Simulation summary

When Mn5Pd2Au in P4/mmm is calculated with DFT-r2SCAN, the largest atomic magnetic moment is 4.07 μ_B, the J_s is 0.00 T, the spin polarization ratio at the Fermi energy (absolute value) is 0.00 % and the energy change from FM to the most stable non-FM ordering is -175 meV per magnetic atom.
We ran r2SCAN+rVV10 on BiRu2O5 in P-1 and found that its largest atomic magnetic moment is 0.26 μ_B, its J_s is 0.00 T and its spin polarization ratio at the Fermi energy (absolute value) is 0.00 %.
We ran DFT-r2SCAN on Fe3GaSn2 in P6/mmm and found that its largest atomic magnetic moment is 2.47 μ_B, its J_s is 0.00 T, its spin polarization ratio at the Fermi energy (absolute value) is 0.00 % and its energy change from FM to the most stable non-FM ordering is -15 meV per magnetic atom.
When LaYIrO5 in C2/m is calculated with DFT-r2SCAN, the largest atomic magnetic moment is 0.40 μ_B, the J_s is 0.00 T and the energy change from FM to the most stable non-FM ordering is -29 meV per magnetic atom.
When MnScO3 in Cm is calculated with DFT-r2SCAN, the largest atomic magnetic moment is 3.11 μ_B, the J_s is 0.00 T and the energy change from FM to the most stable non-FM ordering is -58.9 meV per magnetic atom. In the lab, MnScO3 (hexagonal YMnO3 type, P63cm) shows an ordered moment of 4 μB (for Mn, approximate, neutron diffraction).
When La2FeTiPN3 in P4/nmm is calculated with DFT-r2SCAN, the largest atomic magnetic moment is 2.61 μ_B, the J_s is 0.00 T and the energy change from FM to the most stable non-FM ordering is -313 meV per magnetic atom.
When Mg2InO4 in P1 is calculated with DFT-r2SCAN (remark: the magnetic order is undecided), the largest atomic magnetic moment is 0.39 μ_B, the J_s is 0.05 T and the energy change from FM to the most stable non-FM ordering is 0.0 meV per magnetic atom.
We ran DFT-r2SCAN on YOsO4 in P2/c and found that its largest atomic magnetic moment is 1.15 μ_B, its J_s is 0.00 T and its energy change from FM to the most stable non-FM ordering is -205 meV per magnetic atom.
We ran DFT-r2SCAN on dibarium ferrite in Cmcm and found that its largest atomic magnetic moment is 3.46 μ_B, its J_s is 0.00 T and its energy change from FM to the most stable non-FM ordering is -337 meV per magnetic atom. In the lab, BaFeO2.5 (monoclinic vacancy-ordered perovskite, P21/c) shows an ordered moment of 3.8 μB (for Fe, 300 K, neutron powder diffraction).
We ran DFT-r2SCAN on Sm4EuNi3C in Cmcm (remark: 4f moments left out) and found that its largest atomic magnetic moment is 7.35 μ_B, its J_s is 0.00 T, its spin polarization ratio at the Fermi energy (absolute value) is 0.00 % and its energy change from FM to the most stable non-FM ordering is -17 meV per magnetic atom.
When MgVCrCuZnSn in C2/m is calculated with DFT-r2SCAN, the largest atomic magnetic moment is 3.46 μ_B, the J_s is 0.00 T and the spin polarization ratio at the Fermi energy (absolute value) is 0.00 %.
We ran DFT-r2SCAN on TlCuFe2Se2S2 in C2/m and found that its largest atomic magnetic moment is 3.33 μ_B, its J_s is 0.00 T and its energy change from FM to the most stable non-FM ordering is -451 meV per magnetic atom.
When NaCuMnGeO4 in P2/c is calculated with r2SCAN+U, the largest atomic magnetic moment is 4.16 μ_B, the J_s is 0.00 T and the energy change from FM to the most stable non-FM ordering is -38 meV per magnetic atom.
When Sr2Cu(PO4)2 in C2/m is calculated with r2SCAN+U, the largest atomic magnetic moment is 0.72 μ_B, the J_s is 0.00 T and the energy change from FM to the most stable non-FM ordering is -11 meV per magnetic atom.
We ran r2SCAN+U on Ti2AsF in R-3m and found that its largest atomic magnetic moment is 1.03 μ_B, its J_s is 0.00 T and its energy change from FM to the most stable non-FM ordering is -280.8 meV per magnetic atom.
When NaCa2Ni2O6 in C2/c is calculated with r2SCAN+U, the largest atomic magnetic moment is 1.95 μ_B, the J_s is 0.00 T and the energy change from FM to the most stable non-FM ordering is -7 meV per magnetic atom.